- beta-F2Pb: BLYP volume 18.6 Å³/atom [experiment: volume = 17.38 Å³/atom (diffraction)]
- AgBiBr6Cs2 in Fm-3m, cubic: r²SCAN-L volume 36.5 Å³/atom
- chalcopyrite-type P2SiZn: BEEF-vdW volume 19.4 Å³/atom
- T′-Nd2CuO4 in I4/mmm: revPBE volume 14.3 Å³/atom [experiment: volume = 13.53 Å³/atom (diffraction)]
- O21Pb4Se6V2 in Fdd2, orthorhombic: AM05 volume 16.0 Å³/atom [experiment: volume = 15.07 Å³/atom (296 K, diffraction)]
- C16 Zr2Ni in I4/mcm: r²SCAN, at 300 K with vibrations volume 18.5 Å³/atom [experiment: volume = 18.47 Å³/atom (diffraction)]
- ottemannite Sn2S3 in Pnma: r²SCAN+D3 volume 23.8 Å³/atom [experiment: volume = 23.28 Å³/atom (diffraction)]
- CdCsDySe3 in Cmcm, orthorhombic: rev-vdW-DF2 volume 31.0 Å³/atom [experiment: volume = 31.00 Å³/atom (153 K, diffraction)]
- orthorhombic LaInO3 in Pnma: BLYP volume 15.0 Å³/atom [experiment: volume = 13.97 Å³/atom (295 K, diffraction)]
- α-SSn: revPBE volume 27.5 Å³/atom [experiment: volume = 24.31 Å³/atom (diffraction)]
- rock-salt TiN in Fm-3m: r²SCAN+D3 volume 9.4 Å³/atom [experiment: volume = 9.49 Å³/atom (diffraction)]
- AgAsSe2 in R-3m: vdW-DF-cx volume 20.9 Å³/atom [experiment: volume = 22.54 Å³/atom (diffraction)]
- Fe2GaMn in Fm-3m, cubic: HSE06+D3 volume 13.3 Å³/atom
- cubic B6Si: r²SCAN+D4 volume 10.0 Å³/atom [experiment: volume = 10.06 Å³/atom (diffraction)]
- B6Pr in Pm-3m, cubic: r²SCAN+D4 volume 10.1 Å³/atom [experiment: volume = 10.00 Å³/atom (diffraction)]
- Ti2AlC MAX phase in P63/mmc: LAK volume 14.1 Å³/atom
- Heusler Mn2VGa in Fm-3m: r²SCAN+rVV10 volume 13.7 Å³/atom [experiment: volume = 14.15 Å³/atom (diffraction)]
- β-F3Y: BEEF-vdW volume 13.3 Å³/atom [experiment: volume = 11.96 Å³/atom (diffraction)]
- AlCa2O6Ta in P21/c, monoclinic: r²SCANh volume 11.0 Å³/atom
- CeRhAs in Pnma: vdW-DF2 volume 22.8 Å³/atom [experiment: volume = 19.92 Å³/atom (diffraction)]
- beta-Ti3Au in Pm-3n: r²SCAN0 volume 16.3 Å³/atom [experiment: volume = 16.54 Å³/atom (diffraction)]
- Cl3Er in C2/m, monoclinic: PET-OMat (a learned potential that was trained on PBE), at its own relaxed structure and not DFT's volume 35.3 Å³/atom
- Al3U in Pm-3m, cubic: PBEsol volume 18.8 Å³/atom [experiment: volume = 19.23 Å³/atom (diffraction)]
- triclinic CuO4W: rev-vdW-DF2 volume 11.3 Å³/atom [experiment: volume = 11.02 Å³/atom (diffraction)]